Within r2SCAN+rVV10, SrCN<sub>2</sub> in I4/mcm is found to have a crystallographic density D<sub>x</sub> of 3.86 g/cm^3 and a cohesive energy of 5.82 eV atom⁻¹.
Within HSE06, MgGa<sub>2</sub>S<sub>4</sub> in I-4 is found to have a calculated electronic band gap of 3.91 eV.
Within VASP (PBEsol), niobium-doped WS<sub>2</sub> containing 10 mol% MoS<sub>2</sub>, with a dopant concentration of 10^20.55 cm⁻³, after growth in 10^−2 bar of hydrogen at 800 °C and anion share 1 followed by annealing at 500 °C (remark: hydrogen from H2 or its compound with the anion, whichever gives it the lower chemical potential) is found to have a base-10 logarithm of the hole concentration per cm³ of 20.55, a log₁₀ solid solubility (cm⁻³) of 20.67 and a μ − μ<sub>sat</sub> of -0.0759 eV.
RbBa2TaO5 in I4/mcm was studied in r²SCAN, where its calculated smallest direct gap equals 2.53 eV.
BaZnBr<sub>4</sub> in Pnna was studied in r2SCAN+rVV10, where its formation energy from the elements equals -1.78 eV atom⁻¹.
GaSe:Cd (N_Cd = 10^17.6 cm⁻³, T<sub>growth</sub> = 750 °C, anion share = 0.9) was studied in our DFT code (r2SCAN), where its base-10 logarithm of the hole concentration per cm³ equals 17.18, its log10 of the compensating charge density in cm⁻³ equals 13.46, its log₁₀ solid solubility (cm⁻³) equals 17.65 and its μ − μ<sub>sat</sub> equals -0.0184 eV.
Within r2SCAN+rVV10, cubic PbZrO3 in Pm-3m is found to have a volume of 14.3 Å³ per atom. When PbZrO3 (Pbam) is measured, the volume is 14.27 Å³/atom (100 K, diffraction).
Within our DFT code (r2SCAN, Freysoldt), the Sn impurity in Al<sub>36</sub>Ga<sub>10</sub>In<sub>2</sub>N<sub>48</sub> is found to have a depth of the (+/−) level of 0.130 eV, an effective correlation energy U of -0.167 eV and a vertical ionization energy of the defect of 1.31 eV.
Cu/Rh(100) grown at 450 K with a flux of 0.5 ML s⁻¹ was studied in VASP (PBE), where its intralayer diffusion barrier equals 0.561 eV, its log₁₀(N<sub>isl</sub>/cm⁻²) equals 12.06, its uncovered fraction of the seed surface after depositing 1 ML equals 7.99 % and its proportion of atoms entering the seed by place exchange equals 0.0 %.
Within r²SCAN, Sr<sub>2</sub>Pd<sub>2</sub>Al in Fdd2 is found to have a crystallographic density D<sub>x</sub> of 5.59 g/cm^3, a formation energy ΔE<sub>cp</sub> relative to the most competing phases of -23 meV per atom, a cohesive energy of 3.76 eV atom⁻¹ and a N(E<sub>F</sub>) of 0.54 per eV per atom.
BaAc<sub>2</sub>ZnO<sub>5</sub> in I4/mcm was studied in r²SCAN, where its volume equals 16.5 Å³ per atom.
HfCuSiAs in P4/nmm was studied in r²SCAN, where its calculated electronic band gap equals 0.00 eV.
Within r2SCAN+rVV10, Li<sub>2</sub>RhPb in F-43m is found to have a formation energy from the elements of -0.32 eV atom⁻¹.
Within r2SCAN+rVV10, Li2PbZnO4 in Pmn21 is found to have a formation energy from the elements of -1.61 eV atom⁻¹.
The (2-1-12) surface of MgAu8 in P-31m was studied in r²SCAN, where its work function Φ equals 4.78 eV.
Mg4Te3Se in P-4m2 was studied in r2SCAN+rVV10, where its volume equals 31.4 Å³ per atom.
MoAs<sub>2</sub> in C2/m was studied in r²SCAN, where its volume equals 17.0 Å³ per atom. Experiment gives MoAs2 (C2) a volume of 16.77 Å³/atom (diffraction).
TaIrPd<sub>2</sub> in R-3m was studied in r²SCAN, where its volume equals 15.1 Å³ per atom.
Within our DFT code (PBEsol), SiO2: α-quartz with 1 N and 1 O added, in charge state −2, structure c84ff1 is found to have an energy relative to the starting structure of -0.61 eV.
MoSb<sub>2</sub> in C2/m was studied in r²SCAN, where its calculated electronic band gap equals 0.00 eV.
a (0 0 1)-oriented AcMgSi surface in P4/nmm was studied in r²SCAN, where its work function Φ equals 2.88 eV.
ordered Hg<sub>0.75</sub>Cd<sub>0.25</sub>Te in P-43m was studied in PBE, where its volume equals 36.6 Å³ per atom.
Within RPBE against the same mixture, BaAl4 in I4/mmm (compare: mixture) is found to have a RPBE formation energy with respect to the mixture of competing phases of -101 meV per atom.
Within HSE06, Rb2TiI6 in Fm-3m, No. 225 is found to have a calculated electronic band gap of 1.71 eV.
Within VASP (PBE), Au/Pd(100) (ε = −2%, T = 370 K, F = 0.2 ML/s) is found to have an energy barrier for descending a step of 0.488 eV, a log₁₀(N<sub>isl</sub>/cm⁻²) of 12.30, an uncovered fraction of the seed surface after depositing 1 ML of 1.51 % and a proportion of atoms entering the seed by place exchange of 0.0 %.
cubic ZrOS was studied in r²SCAN, where its magnetization M equals 0.00 Bohr magnetons per atom.
Within PET-MAD corrected by r2SCAN, by classical dynamics, Li4Ca2MgSi2N6 in C2/m is found to have an Arrhenius barrier E<sub>act</sub> for Li diffusion at a vacancy fraction of 2% on Li sites, by MD with a DFT-corrected force field of 0.28 eV.
Within r²SCAN, the (103) surface of Ba2CuSi in Pmmn is found to have a specific surface energy of 0.60 J/m^2.
PbMgI<sub>4</sub> in P-3m1 was studied in r2SCAN+rVV10, where its formation energy from the elements equals -0.96 eV atom⁻¹.
GdZnPO in R-3m was studied in r2SCAN+rVV10, where its magnetization M equals 0.00 Bohr magnetons per atom.
Si grown at 700 °C and doped with B to 10^18.5 cm⁻³ was studied in VASP (PBEsol) (remark: an upper limit), where its log10 of the compensating charge density in cm⁻³ equals 12.
Ca2Gd3Pt2Sb in I-42m was studied in r²SCAN, where its largest site-resolved magnetic moment equals 7.25 μ_B, its spontaneous magnetization equals 1.26 T, its magnitude of the spin polarisation of the Fermi-level density of states equals 12 % and its FM stabilisation energy against the most favourable competing order equals 6 meV per magnetic atom.